Computed values

Calculations on alpha-lithium orthoborate with r2SCAN+D3 yield an electronic part of the relative permittivity (ε_el) of 2.55.
With r2SCAN, we obtain for cubic magnesium silicide [No. 225] an electronic part of the relative permittivity (ε_el) of 12.8. In the lab, Mg2Si (Fm-3m) shows an electronic permittivity of 13.3.
With r2SCAN with independent particles and G0W0's gap, we obtain for β-gallia (single point on the r2SCAN geometry) an electronic part of the relative permittivity (ε_el) of 3.32. In the lab, Ga2O3 (C2/m) shows an electronic permittivity of 3.6 (β).
Calculations on ZB indium(III) phosphide with HSEsol yield an electronic part of the relative permittivity (ε_el) of 9.19. In the lab, InP (F-43m) shows an electronic permittivity of 9.61.
Calculations on celestite (strontium sulfate) with r2SCAN+D3 yield an electronic part of the relative permittivity (ε_el) of 2.70.
With r2SCAN, we obtain for tellurantimony (antimony tritelluride) an electronic part of the relative permittivity (ε_el) of 30.4. In experiments on it, the electronic permittivity is 51 (in the basal plane, 300 K, infrared reflectance).
With PBE, we obtain for 1:2 ordered perovskite barium magnesium niobate an electronic part of the relative permittivity (ε_el) of 4.83.
With r2SCAN, we obtain for brucite magnesium dihydroxide an electronic part of the relative permittivity (ε_el) of 2.51. In experiments on it, the electronic permittivity is 2.5 (brucite, single crystal, along c, square of measured refractive index).
Calculations on chalcopyrite zinc tin phosphide [No. 122] with RPBE yield an electronic part of the relative permittivity (ε_el) of 12.4. When ZnSnP2 (I-42d) is measured, the electronic permittivity is 8.08 (chalcopyrite, 300 K).
Calculations on wurtzite cadmium(II) sulfide [No. 186] (based on the r²SCAN-rVV10 crystal structure) with r2SCAN with spin-orbit coupling, by independent particles and with the shift to HSE06's gap yield an electronic part of the relative permittivity (ε_el) of 5.19. In experiments on CdS (P63mc), the electronic permittivity is 5.3.
Calculations on sphalerite zinc(II) selenide with PBE+D3 yield an electronic part of the relative permittivity (ε_el) of 7.25. Experiment gives ZnSe (F-43m) an electronic permittivity of 6.2.
With PBE, we obtain for phenacite-type dilithium molybdate an electronic part of the relative permittivity (ε_el) of 2.82.
Calculations on tetragonal europium(II) tungstate [No. 88] (single point on the r2SCAN geometry) with HSE06 (remark: on the structure from r²SCAN) yield an electronic part of the relative permittivity (ε_el) of 4.19. Experiment gives EuWO4 (I41/a) an electronic permittivity of 3.24 (scheelite type).
Calculations on tetragonal Li2TiGeO5 [No. 129] with PBE yield an electronic part of the relative permittivity (ε_el) of 3.69.
With B3LYP, we obtain for cubic lithium barium fluoride [No. 221] an electronic part of the relative permittivity (ε_el) of 2.39.
Calculations on alpha-aluminium oxide [No. 167] (single point on the r2SCAN geometry) with PBEsol (remark: on the structure from r²SCAN) yield an electronic part of the relative permittivity (ε_el) of 3.27. Experiment gives it an electronic permittivity of 3.1 (single crystal, 300 K).